1. Al2CS (R3m), (11-20) surface plane, 5.2 Å film: PBEsol E_vac − E_VBM 4.5 eV
2. Cs4Bi3Cl3 (Cm): r2SCAN ⟨dNN⟩ for Bi 2.955 Å
3. ilmenite-type MgGeO3 (R-3), (0001) surface, 9.3 Å film: HSE06@PBE calculated E_gap 5.3 eV; vs experiment: bulk MgGeO3 (Pbca): optical gap 5.68 eV (polycrystal, 295 K, diffuse reflectance)
4. LaYO3 (P-3m1): HSEsol calculated widest DOS gap near the Fermi level EF 5.416 eV, calculated E_LUMO − E_HOMO 5.416 eV
5. IrCoGe2 (P21), (001) surface plane, 14.4 Å film: PBE E_vac − EF 4.6 eV
6. NiCu3 (C2/m): r2SCAN (remark: doubtful: the average over energy may be far from the value at the Fermi level itself, and can even change the other way) electronic density of states near the Fermi level (within about 0.4 eV) 0.521 states/eV per atom
7. ordered Mg0.875Zn0.125O (C2/m), neutral oxygen self-interstitial (O_i), 32-atom cell: PBE max. displacement of host atoms 0.648 Å
8. WNbSi4, (001) slab, about 12 Å thick, with Ge for the outermost Si: PBEsol electronic density of states near the Fermi level (within about 0.2 eV) 0.490 states/eV per atom
9. Hf2Zr3TiN6 (P3m1): optB86b-vdW electronic density of states near the Fermi level (within about 0.4 eV) 0.337 states/eV per atom
10. pyrite-type PtSb2 (Pa-3), Au substituting for Pt, 1 in 8: LAK (remark: doubtful: it includes the strain energy of another functional's geometry) ΔE_sub 1.7 eV
11. Hf3CN2 (C2/m): PBE formation energy per atom -1.6 eV atom⁻¹
12. LiCl, (110) slab, about 7 Å thick, with Ag for the outermost Li: HSE06@PBE E_vac − E_VBM 7.2 eV
13. AlWRu (P3m1), (11-20) surface plane, 7.1 Å film: r2SCAN E_vac − EF 4.3 eV
14. ordered Ge2.5Si0.5N4 (Pm), nitrogen-site carbon (CN) (site 2 of 8), 1 in 16: PBEsol ΔE_sub 2.8 eV
15. hcp Ru (P63/mmc), (11-20) surface, 4.1 Å film: EAM (force field) E_surf 3.1 J/m2
16. matlockite-type SrFCl (P4/nmm), fluorine-site oxygen (OF), 12.5% O: PBEsol net spin magnetic moment per cell 1 μB, largest local magnetic moment (spin contribution) 0.428 μB